DFT results

Within DFT (r2SCAN), Cu4O5W (C2/m) is found to have a ρ_calc of 6.65 g/cm3, an energy relative to competing phases of 105 meV per atom and a cohesive energy (E_coh) of 4.90 eV/atom. Within DFT (r2SCAN), CMn2Tc3 (P4_132) is found to have a shear modulus of elasticity of 103 GPa and a Young modulus of 269 GPa. Cr6B (Cmcm) was studied in DFT (r2SCAN), where its E_form equals -0.11 eV/atom. Within r2SCAN+rVV10, Ag5S3 (P-43m) is found to have a volume per atom of 19.2 A^3/atom. Co3LiMgSn3 (P-3m1) was studied in DFT (r2SCAN), where its volume per atom equals 17.5 A^3/atom. Experiment gives Fe2O3 (R-3c) a mean surface energy of 1.35 J/m² (300 K). The (1 0 0) surface plane of Rh2O3(II)-type iron(III) oxide was studied in r2SCAN+U, where its surface energy γ equals 1.16 J m-2. Within r2SCAN+U, Co2CuFeO5 (P2_1) (remark: the magnetic order is undecided) is found to have a net spin moment of 0.26 Bohr magnetons per atom. Within r2SCAN+rVV10, F2MoO4Ti (Pc) is found to have a calculated E_gap of 2.37 eV. Within GW (G0W0 from r2SCAN), lithium nitrate (LiNO3) (R-3c) is found to have a calculated E_gap of 7.35 eV. When PdO (P42/mmc) is measured, the volume is 12.23 Å³/atom (diffraction). tetragonal PdO (P42/mmc) was studied in hybrid DFT (HSE06), where its volume per atom equals 12.4 A^3/atom. AgAu5Se3 (C2/m) was studied in r2SCAN+rVV10, where its calculated E_gap equals 0.00 eV. Within PBEsol+DMFT at 600 K, FeLi2O3 (C2/m) (double counting: following, bands: pbesol, kelvin: 600) is found to have a minimum of the magnetic-ion character at the VBM and at the CBM (DMFT, 0 if gapless or if the gap is set by a wide band) of 44 %.